Simulation summary

CHGNet 0.3.0+D3(BJ) (machine-learned potential) gives ordered WS0.75Se1.25 (Cm) (biaxially strained by -0.75% in the (100) plane) a volume of 19 Å³/atom.

GGA-PBEsol predicts that an atomically thin sheet of GeWTe3 (constrained to the GeCrTe3 lattice) has a mean distance to the nearest neighbour of 2.566 Å, a height between the outermost atoms of 3.516 Å and a mean distance from the W site to its 6 nearest neighbours of 2.780 Å.

GGA-PBE predicts that CuAu-ordered AlGaAs2 (P-4m2) has an electron effective mass of 0.06 m_e.

DFT-LDA gives ordered GaP0.5As0.5 (P3m1) a volume of 21 Å³/atom.

PBE+U gives olivine-type MnCaSiO4 a largest spin moment on one atom of 4.630 μB.

PBE+D3 gives In2Si2O7 (indium disilicate) (C2/m) (uniaxial [100] strain of +1.2%) a volume of 12 Å³/atom. Measurements on unstrained In2Si2O7 (C2/m) find a volume of 11.89 Å³/atom (300 K, diffraction).

optB88-vdW predicts that Al2B4N5P (Amm2) has a calculated band gap of 0.0 eV.

LAK gives CrF2 (P21/c) a calculated band gap of 1.5 eV.

MACE-MPA-0 (machine-learned potential) predicts that Al3GaO6 (R-3) (R-3 order with 29% unlike pairs) has an energy relative to the R3 order of 2.713 meV/atom.

GGA-PBE gives FeAs2 (iron diarsenide) (Pnnm) a calculated band gap of 0.3 eV. Experimentally, it has a band gap of 0.2 eV (marcasite).

GGA-PBEsol gives ordered Ga0.5Al0.5P (Pmc21) (uniaxial [001] strain of -1.2%) a volume of 20 Å³/atom.

GGA-PBEsol predicts that rubidium silver iodide (RbAgI2) (P-3m1) (under 3 GPa) has a lattice constant a of 4.348 Å, a lattice constant c of 7.834 Å, a density of 5.790 g/cm³, a mean distance to the nearest neighbour of 3.079 Å, a shortest distance from Rb to its first shell of neighbours of 3.438 Å and a longest distance from Rb to its first shell of neighbours of 3.917 Å.

HSE06 hybrid DFT predicts that SnSe2 (tin diselenide) (I-42d) (constrained to the SnS2 lattice) has a calculated smallest direct gap of 1.833 eV. In experiments on unstrained SnSe2 (P-3m1), the smallest direct gap is 1.62 eV (optical measurement).

GGA-PBE gives HfSiC2 (R3m) a lowest optical phonon at the zone centre (negative if imaginary) of 134.3 cm⁻¹.

HSEsol predicts that ScGe2SbTe5 (P3m1) (+1.6% uniaxial strain along [1-100]) has a calculated band gap of 0.6 eV.

PBE+D3(BJ) gives WTi2ReS8 (P-6m2) a formation energy of -1.0 eV/atom.